First-principles data

Compound  Space group  System  Theory  Result  experimental value
Ca3 Ge1 N3  R-3  -  DFT-HSE06  calculated direct gap Eg^dir 1.67 eV; calculated SOC-corrected band gap 1.25 eV  -
K2 Se1  Pnma  -  DFT-HSE06  calculated direct gap Eg^dir 2.96 eV; calculated SOC-corrected band gap 2.89 eV  -
Cd4BeTe5  I-4  -  DFT-HSE06  calculated direct gap Eg^dir 1.98 eV; calculated SOC-corrected band gap 1.67 eV  -
Bi2Sn3Te6  R-3m  -  DFT-HSE06  calculated direct gap Eg^dir 0.61 eV; calculated SOC-corrected band gap 0.07 eV; calculated density 6.88 g cm⁻³; signed distance to the hull of all other phases (positive above) 3 meV/atom  -
Cd1 Mg2 Se2 Te1  Cc  -  DFT-HSE06  calculated direct gap Eg^dir 2.65 eV; calculated SOC-corrected band gap 2.47 eV  -
ordered Ga0.5Al0.5Sb  R3m  -  HSEsol  calculated direct gap Eg^dir 1.04 eV; calculated SOC-corrected band gap 0.81 eV; calculated density 4.97 g cm⁻³; signed distance to the hull of all other phases (positive above) 3 meV/atom  -
Ag2 Ga1 In1 Te4  I-4  -  DFT-HSE06  calculated direct gap Eg^dir 1.12 eV  AgGa0.5In0.5Te2 (alloy, I-42d): band gap = 1.16 eV (film, 295 K, optical absorption edge)
ε-Bi2O3  -  -  DFT-HSE06  calculated direct gap Eg^dir 3.27 eV; calculated SOC-corrected band gap 3.18 eV  Bi2O3 (α, monoclinic, P21/c): band gap = 2.85 eV; Bi2O3 (β, tetragonal, P-421c): band gap = 2.58 eV
Mo1 O4 Zr1  I4_1/amd  -  DFT-HSE06  calculated direct gap Eg^dir 3.27 eV  -
TlBiS2  P21/c  -  DFT-HSE06  calculated direct gap Eg^dir 1.72 eV; calculated density 6.59 g cm⁻³  TlBiS2 (R-3m): band gap = 0.4 eV
Ga1 Na1 Te2  I4/mcm  -  r2SCANh  calculated direct gap Eg^dir 1.21 eV; calculated SOC-corrected band gap 0.96 eV; calculated density 4.97 g cm⁻³; signed distance to the hull of all other phases (positive above) 8 meV/atom  -
Ga1 La3 Mn1 S7  P6_3  -  DFT-HSE06  calculated direct gap Eg^dir 3.14 eV; calculated SOC-corrected band gap 3.03 eV  -
Ba12 O28 Ru3 V1  P1  -  DFT-HSE06  calculated direct gap Eg^dir 0.49 eV  -
RbInO  C2/m  -  DFT-HSE06  calculated direct gap Eg^dir 1.71 eV  -
O3 Pd1 S1  P2_1/m  -  r2SCAN+rVV10  calculated direct gap Eg^dir 1.46 eV  -
SrPdTeO6  P312  -  DFT-HSE06  calculated direct gap Eg^dir 3.47 eV  -
In1 Se1  Pnnm  -  DFT-HSE06  calculated direct gap Eg^dir 1.86 eV; calculated SOC-corrected band gap 1.17 eV  In1 Se1 (layered): smallest direct gap = 1.42 eV (optical); In1 Se1 (phase not stated): band gap = 1.3 eV (298 K, direct, bulk)
β-Bi2Ti4O11  -  -  HSE06+D3  calculated direct gap Eg^dir 4.04 eV; calculated SOC-corrected band gap 3.48 eV; calculated density 6.51 g cm⁻³; signed distance to the hull of all other phases (positive above) 1 meV/atom  Bi2Ti4O11 (C2/c): density = 6.1 g/cm³ (single crystal, pycnometric); Bi2Ti4O11 (monoclinic, C2/c): optical gap = 3.24 eV (powder, UV-Vis diffuse reflectance)
Ba1 Gd2 O10 Si3  P2_1/m  -  DFT-HSE06  calculated direct gap Eg^dir 6.56 eV; calculated SOC-corrected band gap 6.38 eV  -
La12Ag3MgGaGe3S28  P3  no spin  r2SCANh  calculated direct gap Eg^dir 2.77 eV; calculated density 4.79 g cm⁻³  -
LiGe2N3  Cmc21  -  DFT-HSE06  calculated direct gap Eg^dir 4.43 eV; calculated density 4.87 g cm⁻³  band gap = 4.16 eV
Hf1 N2 Sr1  P4/nmm  -  DFT-HSE06  calculated direct gap Eg^dir 2.60 eV; calculated SOC-corrected band gap 2.52 eV  -
Zn2InSbO6  R3  -  DFT-HSE06  calculated direct gap Eg^dir 3.15 eV; calculated density 6.80 g cm⁻³; signed distance to the hull of all other phases (positive above) 23 meV/atom  -
zinc blende GaSb  -  -  DFT-HSE06  calculated direct gap Eg^dir 0.88 eV; calculated SOC-corrected band gap 0.64 eV  band gap = 0.72 eV (zinc blende, 300 K, optical absorption), band gap = 0.81 eV (zincblende, 4 K)
S1 Sb2 Te2  R-3m  -  DFT-HSE06  calculated direct gap Eg^dir 0.34 eV  -
Co1 F36 Mo3 O4 Sb4  P1  -  r2SCAN+U+rVV10  calculated direct gap Eg^dir 1.30 eV  -
LuAuO2  R-3m  -  DFT-HSE06  calculated direct gap Eg^dir 3.54 eV; calculated SOC-corrected band gap 3.25 eV; calculated density 10.62 g cm⁻³; signed distance to the hull of all other phases (positive above) 31 meV/atom  -
pyrochlore Bi2Zr2O7  -  -  DFT-HSE06  calculated direct gap Eg^dir 4.03 eV; calculated SOC-corrected band gap 3.45 eV  Bi2Zr2O7 (defect fluorite, Fm-3m): band gap = 2.27 eV (powder, UV-Vis-NIR diffuse reflectance)
Ag2 Cd1 S4 Si1  Pc  -  DFT-HSE06  calculated direct gap Eg^dir 2.67 eV  Ag2 Cd1 S4 Si1 (Pmn21): band gap = 2.56 eV (powder, diffuse reflectance)
Ca2 In2 S5  P-3m1  -  DFT-HSE06  calculated direct gap Eg^dir 1.65 eV; calculated SOC-corrected band gap 1.61 eV  -
O8 Sn1 Ti3  P2  -  DFT-HSE06  calculated direct gap Eg^dir 4.17 eV; calculated SOC-corrected band gap 4.01 eV  -
ordered Mg0.75Zn0.25Se  Pmn2_1  -  DFT-HSE06  calculated direct gap Eg^dir 3.31 eV; calculated density 3.69 g cm⁻³; signed distance to the hull of all other phases (positive above) 8 meV/atom  -